Simulation summary

Calculations on HfVO₄ (#65) with DFT-LDA yield a calculated VBM–CBM gap of 0.0 eV. With GGA-PBE, we obtain for a (110) slab of Co₂PtAl (#47) (thickness t = 4.3 Å) (remark: doubtful: it includes the strain energy of another functional's geometry) a surface formation energy of 1.6 J/m². Calculations on a (112̄0) slab of Zn₂SeTe (#160) (thickness t = 6.3 Å) with HSE06@PBE yield an EA of 3.5 eV. Calculations on Al4PSbAs2 (Pm) with PET-OMAD-S (machine-learned potential) yield an average volume per atom of 24 Å³/atom. Calculations on the point defect Cd(In) (site 1 of 2) in Sc₄In₃N₇ (#12) (1/6 substitution) with r2SCAN+D3(BJ)-ATM yield a substitution energy of 1.9 eV. Experiment gives ZrTiO4 (alloy, Pbcn) a formation enthalpy of -2024 kJ/mol (298 K, oxide-melt solution calorimetry). With MACE-MPA-0 (machine-learned potential), we obtain for zirconium titanate (#51) an enthalpy of formation of -3.3 eV/atom. With SCAN, we obtain for the point defect Br(O) (4-fold site) in tetragonal strontium titanate (#140) (Br doping level: 16.7%) a total magnetic moment per cell of 1 μB and a max. atomic spin moment m_s of 0.455 μB. Calculations on a neutral B-on-P antisite in B6N5P (R3) (48-atom cell) with GGA-PBE yield a total magnetic moment per cell of 2 μB and a max. atomic spin moment m_s of 0.645 μB. With GGA-PBEsol, we obtain for the (001) surface of wolframite-type ScTaO4 (P2/c) (7.7 Å film) a calculated lowest direct bandgap of 2.928 eV. Calculations on a neutral Ti-on-Ge antisite in TiNiGe (Pnma) (24-atom cell) with GGA-PBEsol yield an average outward displacement of the defect's nearest neighbors of 0.025 Å and a greatest distance moved by any host atom of 0.108 Å. With GGA-PBE, we obtain for the neutral point defect As(Al) (site 3 of 5) in GaAl₅As₄Sb₂ (#1) (24-atom supercell, elemental reference states) (remark: doubtful: it includes the strain energy of another functional's geometry) a formation energy of 2.1 eV. Calculations on a 2D slab of MoReS₂Se₂ (#11) (1 ML) with DFT-LDA yield a workfunction of 4.6 eV. With r²SCAN, we obtain for the point defect Bi(Hf) in monoclinic hafnium oxide (1/8 substitution) a total magnetic moment per cell of 1 μB and a max. atomic spin moment m_s of 0.163 μB. Calculations on the neutral point defect Siᵢ in Si₄C₃Ge (#215) (64-atom simulation cell) with GGA-PBE yield a greatest distance moved by any host atom of 1.888 Å. With PBE+D3(BJ), we obtain for Mg₂Zn₃Te₅ (#44) (remark: doubtful: it includes the strain energy of another functional's geometry) an enthalpy of formation of -0.6 eV/atom. With GGA-PBE, we obtain for LaNi2B2C (I4/mmm) an average DOS within approximately ±0.4 eV of the Fermi level of 0.350 states/eV per atom.